DFT results

Ga2TeSe in P-3m1, +1% biaxial strain parallel to (0001) / PBE+D3(BJ) / calculated smallest direct gap 0.237 eV; vs measured: GaTe0.5Se0.5 (alloy, monoclinic, C2/m): band gap 1.8 eV (nanostructure, photoluminescence)